Calculated properties

Within MACE-MPA-0 (machine-learned potential), AgLiB<sub>2</sub>O<sub>4</sub> (space group I-4) (remark: without LO-TO splitting) is found to have a highest phonon wavenumber at q = 0 (without LO–TO splitting) of 940 cm⁻¹.
Pb<sub>2</sub>Cd<sub>2</sub>STe<sub>3</sub> (space group P3m1) was studied in r2SCAN, where its calculated band-gap energy equals 1.50 eV.
Experiment gives TaC (Fm-3m) a plasma energy of 7.9 eV (fit to optical phase data). rock-salt TaC (space group Fm-3m) was studied in OFR2, where its D(E) averaged from about 0.2 eV below to about 0.2 eV above E<sub>F</sub> equals 0.316 states/eV per atom, its avg. Fermi velocity v<sub>F</sub> equals 9.466 10⁵ m/s, its orientationally averaged unscreened plasma frequency equals 8.217 eV and its directionally averaged resistivity–mean free path product equals 6.999 10⁻¹⁶ Ω m².
Within HSE06, Al<sub>2</sub>CoY (space group Cmcm) is found to have a lowest optical-branch frequency at the BZ center (negative for an imaginary mode) of 111.4 cm⁻¹.
Within LDA, AlPt<sub>2</sub>Mo (space group P4/mmm) is found to have a calculated band-gap energy of 0.00 eV.
Within PET-MAD-S 1.6 (machine-learned potential), Zn3Se2Te (space group Imm2) is found to have a formation energy per atom of -0.77 eV atom⁻¹.
Within PBEsol, Li6YLuAs4 (space group C2/m) ((100) biaxial strain, ε = +3%) is found to have a cell volume per atom of 17.5 Å^3/atom.
CsRb3HFBr2 (space group Pm) was studied in PBEsol, where its formation energy per atom equals -1.61 eV atom⁻¹.